When Sc2Ga3AlN6 (Cmmm) is calculated with PET-OMat-S (machine-learned potential), the volume is 10.3 Å³/atom. When a sheet of W2S3Se (P21/m) (1 layer) is calculated with HSEsol (remark: doubtful), the electron affinity is 3.88 eV. When a (100) slab of Y₄SiSe₃ (I4/mmm) (5.7 Å film) is calculated with GGA-PBEsol (remark: doubtful), the density of states within about 0.2 eV of the Fermi level is 0.404 states/eV per atom. When calcium vanadium nitride (Ca₂VN₃) (Cmc2₁) is calculated with HISS, the calculated widest gap near the Fermi level is 3.465 eV and the calculated gap between filled and empty levels is 3.465 eV. We ran LAK on a (10-10) slab of magnesium cadmium zinc sulfide (MgCd₂Zn₃S₆) (P31m) (11.7 Å film) (remark: doubtful: it includes the strain energy of another functional's geometry) and found that its surface energy is 0.46 J/m2. When the (100) surface of MgPb2S3 (Immm) (7.9 Å film) is calculated with LDA (remark: doubtful: it includes the strain energy of another functional's geometry), the surface energy is 0.66 J/m2. When a neutral Rh antisite on the S site (RhS) in palladium rhodium sulfide (PdRh₂S₄) (I4₁/amd) (28-atom cell, from the pure elements) is calculated with HSE (remark: doubtful: it includes the strain energy of another functional's geometry), the formation energy is 3.16 eV. When the (101) surface of Pt2Ni3Al5 (P4/mmm) (8.7 Å film) is calculated with PET-OMAD-S (machine-learned potential), the surface energy is 2.06 J/m2. When a sheet of Zr2S3Se (Pmn21) (2 layers) is calculated with rVV10 (remark: doubtful), the ionization energy is 6.22 eV. Measurements on ZrS1.5Se0.5 (alloy, P-3m1) find an ionisation energy of 6.74 eV ((001) face, photoemission threshold). We ran r²SCAN on a (010) slab of Y₆As₅Bi (C2/m) (12.4 Å film) and found that its work function is 3.67 eV. We ran r²SCAN on the neutral Y self-interstitial (Yᵢ) in intermetallic Y₂TiPd₉ (P4/mmm) (24-atom cell, from the pure elements) (remark: doubtful: the cell's symmetry or starting geometry may have kept it from a lower structure) and found that its formation energy is 5.70 eV. We ran SevenNet-0 (machine-learned potential) on Cd incorporated on the Cu sublattice (CdCu) (next to 1 Co, 1 Cu and 6 Sn) in intermetallic CoAu₂Cu₃Sn₆ (P3m1) (1 in 9) and found that its substitution energy is 0.17 eV. When a (110) slab of ordered IrIn₀.₅Ga₀.₅ (P4/mmm) (8.4 Å film) is calculated with r²SCAN, the mean distance to the nearest neighbour is 2.614 Å, the distance between the film's outermost nuclei is 6.861 Å and the shortest distance between two atoms is 2.517 Å. When a neutral Ta antisite on the Co site (TaCo) (next to 8 Co, 2 Nb, 1 Ta and 1 W) in intermetallic TaNbWCo₉ (Amm2) (24-atom cell, from the pure elements) is calculated with HSE (remark: doubtful: it includes the strain energy of another functional's geometry), the formation energy is 0.89 eV. When a (100) slab of Sr₂ZnNAs (P2₁/m) (6.5 Å film) is calculated with GGA-PBEsol, the ionization energy is 2.22 eV. We ran rev-vdW-DF2 on a neutral N-on-C antisite (site 1 of 2) in Nb3AlC2N2 (P3m1) (32-atom cell, from the pure elements) (remark: doubtful: it includes the strain energy of another functional's geometry) and found that its formation energy is -2.05 eV. When the (010) surface of CdGe2O5 (P-1) (9.9 Å film) is calculated with MACE-MPA-0 (machine-learned potential) (remark: doubtful), the surface energy is 0.93 J/m2. We ran rVV10 on a neutral Cu vacancy (11-fold site) in TiCu2Al3 (Pm) (24-atom cell) and found that its density of states within about 0.4 eV of the Fermi level is 0.472 states/eV per atom. We ran HSE on a neutral Co-site vacancy (VCo) in intermetallic RuIr₃Co₃ (P6₃/m) (28-atom cell, from the pure elements) (remark: doubtful: it includes the strain energy of another functional's geometry) and found that its formation energy is 1.20 eV. When LiH₃S₂ (C2/m) is calculated with HSE06+D3, the hole mass (harmonic mean over directions) is 1.366 m_e. We ran LDA on Ta incorporated on the Sr sublattice (TaSr) in NaCl-type SrO (1 in 16) (remark: doubtful) and found that its net spin moment of the cell is 0.001 μB and its largest spin moment on one atom is 0.000 μB. When Zn substituting for Cu in Hf3Cu (P4/mmm) (1 in 8) is calculated with GGA-PBEsol, the substitution energy is 0.02 eV. We ran DD-RSH-CAM on Cr incorporated on the Mg sublattice (CrMg) in magnesium oxide (MgO) (Fm-3m) (1 in 27) (remark: doubtful) and found that its calculated widest gap near the Fermi level is 5.779 eV. Experimentally, undoped MgO (Fm-3m) has a band gap of 7.8 eV (direct). We ran GGA-PBEsol on Ti incorporated on the Ga sublattice (TiGa) in chalcopyrite CuGaSe₂ (1 in 8) and found that its net spin moment of the cell is 0.926 μB and its largest spin moment on one atom is 0.710 μB. When iron cobalt silicide (FeCoSi) (Pnma) is calculated with PBEsol+DMFT, the largest lasting moment of a d shell in the paramagnet is 0.759 μB and the largest instantaneous moment of a d shell is 1.845 μB. We ran r2SCAN+D3(BJ) on the (010) surface of La2ZnIrO6 (P21/c) (5.7 Å film) and found that its electron affinity is 4.27 eV. When Ni incorporated on the Ge sublattice (NiGe) in α-quartz GeO₂ (P3₁21) (1 in 9) is calculated with LDA (remark: doubtful: it includes the strain energy of another functional's geometry), the substitution energy is 5.59 eV. We ran HSE on a neutral Sc-site vacancy (VSc) (3-fold site) in Sc₃GeN₂ (P6₃/mmc) (36-atom cell, from the pure elements) (remark: doubtful: it includes the strain energy of another functional's geometry) and found that its formation energy is 3.83 eV. When magnesium zinc oxide (Mg₂Zn₅O₇) (Immm) is calculated with HSE, the calculated widest gap near the Fermi level is 3.414 eV and the calculated gap between filled and empty levels is 3.414 eV. We ran vdW-DF2 on a neutral Co-on-Fe antisite in Mn2Fe2Co (I4/mmm) (25-atom cell, from the pure elements) (remark: doubtful: it includes the strain energy of another functional's geometry) and found that its formation energy is 0.41 eV. When scandium zirconium iron germanide (ScZrFeGe₂) (C2/m) is calculated with MACE-MPA-0 (machine-learned potential), the formation energy is -0.68 eV/atom. When a neutral C-site vacancy (VC) (5-fold site) in ordered Cs₀.₅Na₀.₅C (Pbcm) (32-atom cell) is calculated with LDA (remark: doubtful: differences from other cells or methods may come from unequal k-meshes, smearings or other settings), the largest spin moment on one atom is 1.781 μB.